- AgCdGaTe$_{3}$ in Cm, monoclinic: r2SCAN+D3(BJ) formation enthalpy -0.36 eV/atom
- Hf$_{4}$CN in I4$_{1}$md, tetragonal, (100) surface plane, 3.8 Å thick film: HSE theoretical energy band gap 0.00 eV
- SrCaSi in F-43m: vdW-DF-C09 (remark: doubtful: it includes the strain energy of another functional's geometry) formation enthalpy -0.46 eV/atom
- VCo$_{3}$Si$_{5}$ in I$\bar{4}$m2, tetragonal, platinum incorporated on the cobalt sublattice (Pt$_{\mathrm{Co}}$) (next to 8 Si), 1/12 substitution: AM05 density of states within about 0.4 eV of the Fermi energy 0.330 states/eV per atom
- ordered In0.2Ga0.2Al0.6P in Imm2, no. 44: GGA-PBEsol harmonic average of the effective mass of holes over crystal directions 0.290 m_e, Hill-averaged shear modulus G$_{H}$ 43.38 GPa, modulus of elasticity (Hill average) 110.7 GPa, Poisson's ratio ν$_{H}$ in the Hill approximation 0.276, H$_{V}$ (empirical estimate) 6.551 GPa
- RbAgC2 in P4/mmm, Sr substituting for Rb, 1 in 8: PET-MAD-S 1.6 (machine-learned potential) substitutional energy -1.61 eV
- sigma-nickel pyrophosphate, (010) surface plane, 9.8 Å thick film: BEEF-vdW (remark: not the ground state) CBM depth below vacuum 6.24 eV
- CsPbTlBr6 in P312: r²SCAN electron band mass 1.43 m_e
- Nb4GaTe6Se2 in Imm2, neutral Te-on-Nb antisite (next to 3 Nb, 1 Se and 5 Te), 26-atom cell, from the pure elements: HSE (remark: doubtful: it includes the strain energy of another functional's geometry) energy of formation 2.69 eV
- In$_{3}$Al$_{2}$P$_{5}$ in C2, monoclinic, (100) surface plane, 18.1 Å thick film: GGA-PBEsol theoretical minimum direct energy gap 0.861 eV [measured: In3Al2P5 (alloy, P63mc): band gap = 2.23 eV (nanostructure, 300 K, photoluminescence)]
- Rh3In in I4/mmm, Ni substituting for Rh (site 2 of 2), 6.67% Ni: r²SCAN lattice parameter along the a axis 3.936 angstrom, c 7.709 angstrom, average distance from the dopant site to its 12 nearest neighbors 2.743 angstrom, per-atom volume change ΔV/V$_{0}$ -0.896 %
- Rb2TiF5 in Immm, (010) surface, 6.3 Å film: r2SCAN+D3(BJ)-ATM specific surface energy 0.53 J m-2
- Li2MgSi in F-43m, neutral Li vacancy (next to 4 Li and 4 Mg), 64-atom cell: LAK theoretical max. energy gap near E$_{F}$ 0.411 eV, theoretical HOMO-LUMO energy gap ΔE$_{HL}$ 0.000 eV
- Sb$_{3}$Te$_{2}$ in R$\bar{3}$m, rhombohedral, neutral antimony vacancy (VSb) (6-fold site), supercell size: 65 atoms: GGA-PBEsol density of states within about 0.4 eV of the Fermi energy 0.543 states/eV per atom
- Nb$_{3}$Pd in Cmmm, orthorhombic, (010) surface plane, 6.6 Å thick film: CHGNet 0.3.0 (machine-learned potential) specific surface energy 1.56 J m-2
- WMo$_{3}$C$_{4}$ in Pmn2$_{1}$, orthorhombic, (100) surface plane, 7.2 Å thick film: GGA-PBEsol work function Φ 4.42 eV
- Al$_{3}$As$_{2}$Sb in Pm, monoclinic, magnesium incorporated on the aluminum sublattice (MgAl) (site 4 of 6), 1/12 substitution: r²SCAN lattice parameter along the a axis 7.268 angstrom, unit-cell parameter b 4.069 angstrom, c 10.23 angstrom, average distance from the dopant site to its 4 nearest neighbors 2.586 angstrom, per-atom volume change ΔV/V$_{0}$ 1.028 %
- Pb3Hg3SeTeS4 in Cm: PET-OMAD-S (machine-learned potential) formation enthalpy -0.24 eV/atom
- MgCuP in F$\bar{4}$3m, cubic, (110) surface plane, 6.1 Å thick film: N12-SX ionisation energy 4.09 eV
- TiNbCo$_{6}$ in Fm$\bar{3}$m, cubic, vanadium incorporated on the titanium sublattice, 1/4 substitution: r2SCAN-L density of states within about 0.4 eV of the Fermi energy 1.075 states/eV per atom
- TaNiGe in Pnma, (001) surface, 7.1 Å film: HSE work function Φ 4.34 eV
- YAgSe2 in P-3m1, (11-20) surface, 8.0 Å film: DFT-LDA (remark: doubtful: it includes the strain energy of another functional's geometry) specific surface energy 0.69 J m-2
- MoSi2-type Au$_{2}$Al in I4/mmm, tetragonal, lithium incorporated on the aluminum sublattice (LiAl), 1/9 substitution: HSE substitutional energy -0.53 eV
- SrAg$_{2}$GaGe in I4mm, tetragonal, copper incorporated on the silver sublattice (CuAg), 1/10 substitution: GGA-PBEsol substitutional energy 0.10 eV
- Sr$_{6}$MgAg in I4/mmm, tetragonal, (100) surface plane, 11.4 Å thick film: HSE theoretical energy band gap 0.00 eV
- Zr$_{4}$AgZn in P4/mmm, tetragonal, (101) surface plane, 9.4 Å thick film: r2SCAN+SOC theoretical energy band gap 0.00 eV
- Mg2TiO4 in Pbam, Bi substituting for Ti, 1 in 4: MN15-L (remark: doubtful) net spin magnetization integrated over the cell 0.500 Bohr magnetons, largest local magnetic moment (spin contribution) 0.168 Bohr magnetons
- LiPoO$_{2}$Br in P2$_{1}$/m, monoclinic: r2SCAN+rVV10 atomic volume 18.3 Å3/atom
- Ta$_{4}$W$_{3}$Mo in Pmmm, orthorhombic, neutral tantalum vacancy (VTa) (next to 8 W), 32-atom cell, chemical potentials of the pure elements: r2SCAN+SOC (remark: doubtful: it includes the strain energy of another functional's geometry) energy of formation 5.07 eV
- LaGa2Al4 in Cmmm, (100) surface, 10.6 Å film: r²SCAN density of states within about 0.2 eV of the Fermi energy 0.412 states/eV per atom
- CoAu$_{5}$In$_{4}$ in Cm, monoclinic, (010) surface plane, 4.4 Å thick film: HSE theoretical energy band gap 0.00 eV
- Sr$_{3}$VSi$_{2}$O$_{8}$ in P$\bar{3}$m1, trigonal, neutral silicon vacancy (Vac$_{\mathrm{Si}}$), supercell size: 42 atoms: BEEF-vdW net spin magnetization integrated over the cell 4.999 Bohr magnetons, largest local magnetic moment (spin contribution) 1.532 Bohr magnetons